GFN1-xTB (tight binding) gives h-BN (P63/mmc) (+4.5% shear strain between [1-100] and [0001]) a calculated smallest direct gap of 3.937 eV. Experiment gives BN (hexagonal (h-BN), P63/mmc) a smallest direct gap of 6.4 eV (film, 300 K, photocurrent spectroscopy). DFT-HSE06 gives Ga<sub>5</sub>N<sub>2</sub>P<sub>2</sub>As (R3m) a density of states within about 0.2 eV of the Fermi level of 0.044 states/eV per atom.